Benchmark for C12N2Br2F8 (C2/c)

Volume. Calculations give 13.51 Å³/atom with r²SCAN+rVV10. In the lab it is 14.11 Å³/atom (100 K, diffraction) and 14.14 Å³/atom (150 K, diffraction).